Simulation summary

Within DFT (PBEsol), Heusler SnNiCu2 is found to have a ΔHf of 0.00 eV/atom. When SnNiCu2 (alloy, Fm-3m) is measured, the formation enthalpy is -56.39 kJ/mol, or -0.1461 eV/atom (298 K, tin solution drop calorimetry).
ZrMoN2 (P4/mmm) was studied in DFT (PBEsol), where its K0 equals 306 GPa.
Within SevenNet-0 (machine-learned potential), tetragonal HgZnS2 (P-4m2, tetragonal) (+0.75% uniaxial strain along [100]) is found to have an average volume per atom of 23.6 Å³ per atom.
Within revTPSS, orthorhombic TiZr2HfO8 (C222, orthorhombic) (remark: doubtful) is found to have a hole eff. mass (directional harmonic avg.) of 2.808 m_e.
AgCuN (P-6m2) was studied in r2SCAN+D3(BJ), where its density of states within about 0.2 eV of the Fermi energy equals 0.376 states/eV per atom and its Fermi velocity averaged over the Fermi surface equals 5.492 10⁵ m/s.
Within r2SCAN meta-GGA, orthorhombic Al2In2AsSb3 (Imm2, orthorhombic) (at 0.5 GPa) is found to have an average volume per atom of 24.8 Å³ per atom.
Within DFT (PBE), a 2D slab of Al2TeSe (remark: doubtful) is found to have an E_vac − E_VBM of 5.24 eV.
rock-salt SnSe (Fm-3m, cubic) was studied in DFT (PBE), where its D_calc equals 5.932 g/cm3, its average nearest-neighbor distance ⟨dNN⟩ equals 3.024 Å, its cell length a equals 6.049 Å and its avg. NN distance at the Se site (6 neighbors) equals 3.024 Å. In experiments on it, a = 6.02 Å (cF8). In experiments on SnSe (orthorhombic distorted rock salt, Pnma), the density is 6.18 g/cm³ (300 K).
Within DFT (PBE), tetragonal ZnCd2S3 (I-4m2, tetragonal) (-1.5% biaxial strain in the (001) plane) is found to have an ε⊥ (normal to the (001) plane) of 1.917 %.
tetragonal InGa3N4 (I4/mmm, tetragonal) was studied in DFT (PBEsol), where its K0 equals 211 GPa.
AlN (+1.5% shear strain between [0001] and [1-100]) was studied in AM05, where its calculated energy band gap equals 4.22 eV. In experiments on unstrained AlN (P63mc), the band gap is 6.02 eV.
MgZn2SeTe2 (Cm) was studied in r2SCAN meta-GGA, where its hole eff. mass (directional harmonic avg.) equals 0.359 m_e.
Within r2SCAN meta-GGA, B2 AlIr (Pm-3m, cubic) (at 2.5 GPa) is found to have a density of states within about 0.2 eV of the Fermi energy of 0.226 states/eV per atom, a Fermi velocity averaged over the Fermi surface of 5.136 10⁵ m/s and a Tm of 2787 K. As measured, AlIr (Pm-3m) at ambient pressure has a melting point of 2393 K (phase-diagram study by thermal analysis).
wurtzite GaN (P63mc) (+1.5% biaxial strain in the (0001) plane, other dimensions held) was studied in DFT (PBEsol), where its strain energy equals 7.094 meV atom⁻¹ and its half-trace of the in-plane stress tensor (compression negative) equals 6.632 GPa.
rhombohedral Al3Co4Si (R3, rhombohedral) (-0.8% biaxial strain in the (0001) plane) was studied in SevenNet-l3i5 (machine-learned potential), where its average volume per atom equals 11.8 Å³ per atom.
rhombohedral PbSnSSe (R3m, rhombohedral) was studied in DFT (PBE), where its D_calc equals 6.599 g/cm3, its average nearest-neighbor distance ⟨dNN⟩ equals 2.983 Å, its cell length a equals 4.267 Å, its c-axis length equals 20.91 Å and its avg. NN distance at the Sn site (6 neighbors) equals 2.986 Å.
Within r2SCAN meta-GGA, Rb2K2Ni3O6 (C2/m) is found to have a maximum local spin moment of 0.500 μ_B.
Within PBE+D3(BJ), trigonal GaIn3Te2Se2 (P3m1, trigonal) is found to have an average volume per atom of 30.8 Å³ per atom.
thortveitite (Sc2Si2O7) (C2/m, monoclinic) (+1% biaxial strain in the (001) plane) was studied in DFT (PBE) (remark: doubtful), where its hole eff. mass (directional harmonic avg.) equals 3.106 m_e.
trigonal AlB2P3 (P-3m1, trigonal) was studied in PBE+D3, where its density of states within about 0.4 eV of the Fermi energy equals 0.239 states/eV per atom.
trigonal AlIr2Si2 (P-3m1, trigonal) was studied in MACE-MPA-0 (machine-learned potential), where its K0 equals 207 GPa.
orthorhombic SiGe (Pmma, orthorhombic) (+1% biaxial strain in the (001) plane, other dimensions held) was studied in GFN1-xTB (tight binding), where its min. optical phonon freq. at Γ (imag. as negative) equals 87.03 1/cm.
Within DFT-LDA, cubic YP (Fm-3m, cubic) is found to have a ΔHf of -1.75 eV/atom. Experimentally, it has a formation enthalpy of -73.7 kcal/mol (NaCl type).
Within LAK, cubic AlRuCo2 (Fm-3m, cubic) is found to have a density of states within about 0.2 eV of the Fermi energy of 0.211 states/eV per atom, a Fermi velocity averaged over the Fermi surface of 8.765 10⁵ m/s, a spin polarisation near the Fermi level of 52.08 % and a maximum local spin moment of 1.742 μ_B.